DFT results

- barium silicide Ba5Si3 (I4/mcm): MS2 (remark: doubtful: it includes the strain energy of another functional's geometry) formation energy -0.33 eV per atom [expt.: Ba5Si3 (P4/ncc): formation enthalpy -339.2 kJ/mol, or -0.4394 eV/atom (powder, Knudsen effusion vapour pressures)]
- Ga2Al3PSb4 (R3m), biaxially strained by +2% in the (0001) plane: LDA energy relative to the unstrained cell 8.413 meV/atom, mean in-plane stress, positive in tension 2.426 GPa
- Pt3PdSi4 (Pm): LDA density of states within about 0.2 eV of the Fermi level 0.233 states/eV per atom
- Cu3TaSe2S2 (Cmm2), biaxially strained by +1% in the (001) plane: LDA volume 20.5 Å³ per atom
- GaSbSe2Te, atomically thin sheet, +3% equibiaxial in-plane strain: rSCAN (remark: doubtful) electron affinity 5.38 eV
- Bi6Te5Se (P3m1), biaxially strained by -1% in the (0001) plane: HSE06@PBE (remark: doubtful: the step to a band edge, which was taken from another method's bands, may not hold here) computed band gap 0.15 eV
- titanium tantalum silicide TiTa2Si6 (C222): PBEsol longest distance from Ta to its first shell of neighbours 2.768 Å
- In2Ga2SSe3 (P3m1): MACE-MPA-0 (machine-learned potential) (remark: doubtful: it includes the strain energy of another functional's geometry) formation energy -0.53 eV per atom